Computed values

When the (100) surface plane of Hf₂PdGe₂ (P4/mbm, tetragonal) (9.8 Å thick film) is calculated with r²SCAN, the surface formation energy is 1.88 J/m^2.
When the (100) surface of Ba2CrO3F (P4/nmm) (7.9 Å film) is calculated with HSE06, the net magnetization is 0.43 μB/atom.
When the (100) surface plane of Co₆Pd (I4/mmm, tetragonal) (5.1 Å thick film) is calculated with vdW-DF (remark: doubtful: the cells may differ in a second way, such as a distortion that only some of them made, so their differences needn't come from the stated change), the N(E) within ~0.2 eV of EF is 1.104 states/eV per atom and the spin polarization near the Fermi level is -73.04 %.
We ran PBEsol on Mg₃RhPt₂In₃ (P-62m, hexagonal) and found that its lowest optical phonon frequency at Γ (imaginary shown as negative) is 63.68 cm^-1.
When Sr2HfZrO6 (P4/m) is calculated with r²SCAN, the E_onset (α = 10 μm⁻¹) is 4.902 eV, the reflectance R at λ = 589 nm is 12.25 %, the refractive index at 589 nm is 2.077, the imaginary refractive index (589 nm) is 0.000, the refractive index at 193 nm is 2.432 and the imaginary refractive index (193 nm) is 0.811.
When AlInB4N2Sb4 (Cm) is calculated with MACE-MPA-0 (machine-learned potential), the mean atomic volume is 17.5 A^3/atom.
When a neutral Ni vacancy (site 3 of 4) in Hf2Ni9Sn (P4/mmm) (48-atom cell, from the pure elements) is calculated with PBEsol, the defect formation enthalpy ΔHf is 1.93 eV.
When TiTe (P4/nmm, tetragonal) is calculated with r²SCAN+D3(BJ), the mean atomic volume is 22.2 A^3/atom. Experimentally, TiTe (P63/mmc) has a volume of 20.34 Å³/atom (diffraction).
We ran LDA on neutral Vac_Se (site 2 of 9) in Ta₂Sn₃SSe₉ (P3m1, trigonal) (simulation box of 45 atoms) and found that its N(E) within ~0.4 eV of EF is 0.285 states/eV per atom.
We ran LAK on neutral Vac_Br (site 2 of 2) in NaLi₂BiBr₆ (R3, rhombohedral) (vs. pure elements, 40 atoms/cell) (remark: doubtful: it includes the strain energy of another functional's geometry) and found that its defect formation enthalpy ΔHf is 2.58 eV.
We ran PET-OMat-S+D3(BJ) (machine-learned potential) on VTeI (P21/m) and found that its lowest optical phonon frequency at Γ (imaginary shown as negative) is 86.56 cm^-1.
When Ti₃SiO (Cmcm, orthorhombic) is calculated with r²SCAN, the formation enthalpy is -1.61 eV per atom.
We ran rev-vdW-DF2 on a neutral Ga interstitial in La5Pd2Ga (Fmmm) (32-atom cell) and found that its N(E) within ~0.4 eV of EF is 1.011 states/eV per atom.
When Sc_Zr in YZrZn (Cmcm, orthorhombic) (1 out of 12) is calculated with r²SCAN, the lattice constant a is 3.425 Å, the lattice constant b is 15.90 Å, the c-axis lattice parameter is 5.014 Å, the average bond length at the dopant site (12 nearest neighbors) is 3.270 Å and the ΔV_atom/V_atom is 0.197 %.
We ran N12 on Ir substituting for Zn in ZnO2 (Pa-3) (1 in 8) and found that its net spin magnetic moment per cell is 0.999 Bohr magnetons and its largest atomic spin magnetic moment is 0.085 Bohr magnetons.
We ran MACE-MPA-0 (machine-learned potential) on LiSbSe₂ (I4₁/amd, tetragonal) and found that its formation enthalpy is -0.64 eV per atom.